crystal  symmetry  system  functional  result  observed
orthorhombic ordered Sc₀.₅In₀.₅N  Pmn2₁  -  LDA  ΔHf -1.10 eV/atom  -
tetragonal VMo₄Si₁₀  I4/mmm  pressure: 5 GPa  PBEsol  volumetric strain -2.224 %  -
15R-SiC  -  +1% strain applied along the [0001] axis  PBEsol  me* 0.35 m₀  unstrained SiC (15R, R3m): electron mass 1 m_e
cubic Hf₃N₄  I4̄3d  -  HSE06@PBE  calculated energy band gap 2.99 eV  Hf3N4 (cubic (c-Hf3N4), I-43d): band gap 1.8 eV
tetragonal YSr₂TaO₆  P4/mmm  pressure: 12 GPa  PBE  atomic volume 13.8 Å³ per atom  YSr2TaO6 (P21/c) at ambient pressure: volume 14.04 Å³/atom (293 K, diffraction)
RuCo2PtAl4  Cmmm  -1.5% biaxial strain in the (001) plane, other dimensions held  LDA  density of states N(E) averaged over approximately EF ± 0.2 eV 0.333 states/eV per atom; energy relative to the unstrained structure 8.634 meV/atom; average of the two in-plane principal stresses (tension taken as positive) -7.958 GPa  -
1T-TiSe2  P-3m1  -  r2SCAN+rVV10  ΔHf -1.31 eV/atom  -
rhombohedral PbSi₅N₈  R3̄m  -  HSE06@PBE  calculated energy band gap 2.10 eV  -
rhombohedral ordered Ge₀.₇₅Sn₀.₂₅  R3m  -  PBEsol  atomic volume 26.3 Å³ per atom  -
orthorhombic VAsF  Cmmm  -  HSE03  largest local magnetic moment (spin contribution) 1.982 Bohr magnetons  -
Sc3InN4  C2/m  C2/m order with 38% unlike pairs  r2SCAN  volumetric mass density 5.386 g/cm³; mean NN distance 2.229 angstrom; lattice parameter a 10.18 angstrom; length of lattice vector b 4.549 angstrom; c-axis lattice parameter 9.118 angstrom; lattice parameter β (conventional cell) 116.7 °  -
orthorhombic NbTiGe₂  Cmmm  -  PET-OMAD-S (machine-learned potential)  shear modulus (VRH average) 44.53 GPa; Hill Young's modulus EH 120.4 GPa; νH 0.352; longitudinal wave velocity of the polycrystalline aggregate 5.150 km/s; S-wave velocity of the polycrystalline material 2.459 km/s; θD^el 325.9 K  -